{"compound": "Ir2Sb", "space_group": "Fm-3m", "method": "MACE-MPA-0 (machine-learned potential)", "longitudinal speed of sound in a polycrystal [km/s]": 4.080, "transverse speed of sound in a polycrystal [km/s]": 1.900, "elastic Debye temperature [K]": 241.6}
{"compound": "V", "space_group": "Im-3m", "measured": "volume = 13.94 Å³/atom (diffraction)", "method": "PET-OMAD-S (machine-learned potential)", "volume [Å³/atom]": 12.9}